First-principles data

Q: What does MACE-MPA-0+D3(BJ) (machine-learned potential) give for tetragonal Ba$_3$TiSe$_5$ (I4/mcm) (fixed Ba$_3$SiSe$_5$ cell) (remark: without LO-TO splitting)?
A: The highest phonon wavenumber at q = 0 (without LO–TO splitting) is 361 cm^-1.

Q: What does HISS give for orthorhombic Y$_3$C (Immm)?
A: The calculated E$_{gap}$ is 0.00 eV.

Experimentally, unstrained LaH2 (Fm-3m) has a volume of 15.00 Å³/atom (diffraction).
Q: What does r2SCAN+D4 give for fluorite-type LaH$_2$ ((110)-plane biaxial strain: +2%)?
A: The average volume per atom is 15.4 Å^3/atom.

Q: What does LDA give for tetragonal AuNa$_2$Ag (I-4m2)?
A: The N(E) within ~0.4 eV of E$_F$ is 0.278 states/eV per atom.

Task: estimate the PET-OMat-S (machine-learned potential) result for tetragonal Fe$_3$SnAl$_2$ (P4/mmm).
Answer: C$_{44}$ 97.42 GPa, Poisson's ratio (Hill) 0.282, v$_L$ (polycrystal) 6.018 km s⁻¹, v$_t$ (polycrystal) 3.313 km s⁻¹ and Debye characteristic temperature from elastic data 467.7 K

Q: What does LDA give for LuZn (Pm-3m) (on the lattice of ScZn)?
A: The C$_{44}$ is 79.35 GPa, the Poisson's ratio (Hill) is 0.331, the v$_L$ (polycrystal) is 4.072 km s⁻¹, the v$_t$ (polycrystal) is 2.047 km s⁻¹ and the Debye characteristic temperature from elastic data is 264.6 K.

Task: estimate the GGA-PBEsol result for ilmenite-type NaMnCl$_3$.
Answer: calculated E$_{gap}$ 2.04 eV

Task: estimate the r²SCAN result for trigonal As$_2$GaN$_3$ (P3m1) (remark: without LO-TO splitting).
Answer: highest phonon wavenumber at q = 0 (without LO–TO splitting) 836 cm^-1

Measurements on unstrained BaAl2O4 (P6322) find a volume of 14.82 Å³/atom (diffraction).
Task: estimate the B3LYP+SOC result for high-temperature hexagonal BaAl$_2$O$_4$ (+1.5% [1-100] uniaxial strain).
Answer: average volume per atom 15.4 Å^3/atom

Task: estimate the PET-MAD-S 1.6 (machine-learned potential) result for monoclinic SrMgAg$_2$AlIn (C2/m).
Answer: v$_t$ (polycrystal) 2.068 km s⁻¹ and Debye characteristic temperature from elastic data 240.0 K

Task: estimate the MACE-MPA-0 (machine-learned potential) result for Ga2Al3S8 (C2/m).
Answer: E$_{form}$ -0.79 eV/atom

Q: What does G0W0+BSE give for Cs2HgSe2 (I4/mmm)?
A: The binding energy E$_b$ of the lowest-energy direct exciton is 0.830 eV and the n at 589 nm including e–h interaction is 1.994.

Q: What does HSE06+D3(BJ) give for monoclinic C$_2$H$_3$AgClN (P2$_1$/m) (external pressure of 4.5 GPa)?
A: The average volume per atom is 11.1 Å^3/atom.

Task: estimate the GGA-PBEsol result for BaRh2GeP (Fmm2).
Answer: average volume per atom 20.1 Å^3/atom

Q: What does MACE-MPA-0 (machine-learned potential) give for hexagonal NaBeN (P6$_3$/mmc)?
A: The Hill-averaged shear modulus G$_H$ is 60.53 GPa, the Hill Young's modulus E$_H$ is 149.5 GPa, the C$_{11}$ is 261.8 GPa, the C$_{12}$ is 73.81 GPa, the C$_{13}$ is 22.02 GPa and the C$_{33}$ is 141.4 GPa.

Q: What does GGA-PBEsol give for trigonal Zr$_2$C (P-3m1)?
A: The ρ$_{0λ}$ along c is 32.35 10⁻¹⁶ Ω m².

Q: What does HSE06 give for monoclinic Ta$_3$CN$_2$ (Cm)?
A: The calculated E$_{gap}$ is 0.00 eV.

Q: What does HSE06+D3(BJ) give for monoclinic TaNb$_2$Se$_6$H$_3$ (Cm)?
A: The calculated E$_{gap}$ is 1.76 eV.

Task: estimate the GGA-PBEsol result for In5GaP5As (P3m1).
Answer: E$_{form}$ -0.21 eV/atom

Task: estimate the rVV10 result for PtSeTe (P-3m1) (-1.5% uniaxial strain along [1-100]).
Answer: lowest zone-center optical phonon frequency (negative if imaginary) 33.30 cm^-1

Q: What does r²SCAN give for rhombohedral RbIrSe$_2$ (R-3m) (remark: without LO-TO splitting)?
A: The highest phonon wavenumber at q = 0 (without LO–TO splitting) is 214 cm^-1.

Q: What does r2SCAN+rVV10 give for monoclinic Sr$_2$Pd$_2$SbAs (C2/m) (remark: doubtful)?
A: The N(E) within ~0.4 eV of E$_F$ is 0.582 states/eV per atom.

Q: What does PBEsol+SOC give for tetragonal RuTiAl (I4mm)?
A: The total magnetic moment per atom is 0.25 μB per atom.

When CdSe (P63mc) is measured, the electronic permittivity is 6.2 and the refractive index is 2.5 (300 K).
Task: estimate the GAM result for tetragonal CdSe (P4$_2$/mnm) (remark: doubtful).
Answer: average ε$_∞$ 7.550 and isotropically averaged refractive index n(λ → ∞) 2.748